Q: What does r²SCAN give for RuAsSe in P21/c, monoclinic?
A: The calculated smallest direct gap is 1.060 eV.

Task: estimate the HISS result for a SrCaO4(010) slab in C2/m, monoclinic (film thickness 4.7 Å).
Answer: calculated smallest direct gap 4.487 eV

Q: What does MVS give for the (110) surface of K2NaIrH6 in Fm-3m (5.7 Å film)?
A: The calculated smallest direct gap is 3.274 eV.

Task: estimate the HSE12s result for scheelite-type CsTcO4 in I41/a.
Answer: calculated smallest direct gap 5.463 eV

Q: What does vdW-DF-cx give for a sheet of CaMgP2Se6 in R3 (1 layer)?
A: The calculated smallest direct gap is 2.419 eV.

Task: estimate the AM05 result for In2PAs in Pca21, orthorhombic (remark: doubtful: the gap is so narrow that the bands may be crossed or inverted).
Answer: calculated smallest direct gap 0.058 eV

Q: What does MVS give for the (001) surface of MgBi2O6 in P42/mnm (14.7 Å film)?
A: The calculated smallest direct gap is 1.011 eV.
In experiments on bulk MgBi2O6 (P42/mnm), the optical gap is 1.8 eV (diffuse reflectance).

Task: estimate the HSE result for a CsNaHgF6(11-20) slab in P312, trigonal (film thickness 8.9 Å).
Answer: calculated smallest direct gap 0.431 eV

Task: estimate the r²SCAN result for the (110) surface of CuBO2 in I-42d (9.1 Å film).
Answer: calculated smallest direct gap 1.669 eV

Q: What does HISS give for the (11-20) surface of BZO (BaZrO3) in R-3c, rhombohedral (film thickness 8.9 Å)?
A: The calculated smallest direct gap is 5.811 eV.
Experiment gives bulk BaZrO3 (cubic perovskite, Pm-3m) a smallest direct gap of 4.89 eV (UV-visible transmittance).

Task: estimate the GGA-PBEsol result for the (100) surface of MgCd2SSe2 in Cmc21 (12.6 Å film).
Answer: calculated smallest direct gap 1.920 eV

Q: What does HISS give for the (10-10) surface of K2HF in R-3m (6.7 Å film)?
A: The calculated smallest direct gap is 2.933 eV.